Calculated properties

TaNb2VO10 [Pm], -1% uniaxial strain along [010] | DFT (PBEsol) | directional harmonic mean hole mass ⟨1/m_h*⟩⁻¹: 2.801 mₑ | strain-induced change in total energy: 1.001 meV atom⁻¹ | longitudinal stress in uniaxial tension (+) or compression (−): -2.213 GPa
CdCl2 [R-3m], under biaxial strain of -1.5% in the (0001) plane | PET-OMat-S+D3(BJ) (machine-learned potential) | lowest Γ-point phonon frequency excluding acoustic modes (imaginary reported as negative): 124.6 cm-1
KGe3P3 [Pmc21] | HSE03 | theoretical VBM–CBM gap: 1.4 eV
LiYPCl [R3m], under biaxial strain of +2.25% in the (0001) plane | AM05 | directional harmonic mean hole mass ⟨1/m_h*⟩⁻¹: 2.334 mₑ
rutile TiO2 [P42/mnm], +0.5% biaxial strain in the (001) plane | r2SCAN meta-GGA | ε(0): 797 [expt.: unstrained TiO2 (rutile, P42/mnm): static permittivity = 100 (298 K)]
Bi2TiAlO6 [P4/mmm] | AM05 (remark: doubtful: it includes the strain energy of another functional's geometry) | formation enthalpy: -2.0 eV/atom
HfTaSi [Pnma] | WC | mean density of states in a window of roughly ±0.4 eV centred on E_F: 0.505 states/eV per atom
GeSc2Se2Te2 [I-4m2] | PET-OMat-S (machine-learned potential) (remark: without LO-TO splitting) | top zone-centre optical mode: 206 cm-1
HgZn4S3Se2 [Cm], under biaxial strain of +2% in the (0001) plane | HSE06@PBE | theoretical VBM–CBM gap: 1.2 eV
Nb3AsP2 [Cm], Cm order with 50% unlike pairs | PBE+D2 (remark: doubtful: it includes the strain energy of another functional's geometry) | energy relative to the Cm ordering with 42% unlike pairs: -0.952 meV atom⁻¹
Ba2ZrPbO6 [Fm-3m] | optB88-vdW | theoretical VBM–CBM gap: 1.7 eV
CuRhAl [Pmmm] | r2SCAN meta-GGA | mean density of states in a window of roughly ±0.2 eV centred on E_F: 0.364 states/eV per atom | average v_F: 7.404 10⁵ m/s
FeNbAs2Cl2 [P-6m2], ISPIN = 1 | DFT (PBE) (remark: doubtful: it includes the strain energy of another functional's geometry) | relative energy vs. the run started from ferromagnetic order: -1.06 meV per Fe atom
CrN [I4/mmm], +1.2% biaxial strain in the (001) plane | DFT (PBEsol) (remark: doubtful) | mean density of states in a window of roughly ±0.4 eV centred on E_F: 0.618 states/eV per atom
SnGeSiN4 [Pm], under biaxial strain of -2% in the (001) plane | HSE06@PBE | theoretical VBM–CBM gap: 2.9 eV
Ga2AlAs3 [Cm], Cm order with 50% unlike pairs | PET-OMat-S (machine-learned potential) | formation enthalpy: -0.4 eV/atom
Mn3AlC [Pm-3m] | DFT-LDA | formation enthalpy: -0.2 eV/atom
Ni4BC [I422] | PET-OMat-S (machine-learned potential) | lowest Γ-point phonon frequency excluding acoustic modes (imaginary reported as negative): -181.7 cm-1
Fe2Ni [P-3m1] | MACE-MPA-0 (machine-learned potential) | average volume per atom: 12 Å³/atom
Ta2W3CN4 [P-6m2], under biaxial strain of -1% in the (11-20) plane | r2SCAN meta-GGA | out-of-plane strain normal to (11-20): 0.668 %
BiAsS3, 2D sheet, with the lattice vectors of BiSbS3 | HSE06@PBE | electron affinity: 4.8 eV
SrTiO3 [R3m] | PET-OMat-S+D3(BJ) (machine-learned potential) | average volume per atom: 12 Å³/atom [expt.: SrTiO3 (Pm-3m): volume = 11.91 Å³/atom (diffraction)]
HfTaMo2 [P4/mmm], with the lattice vectors of TiTaMo2 | DFT (PBEsol) | average nearest-neighbour interatomic distance: 2.728 angstrom | average distance from the Hf site to its 8 nearest neighbors: 2.768 angstrom
GeSc2S2Te2 [I-4m2] | DFT (PBE) | average volume per atom: 25 Å³/atom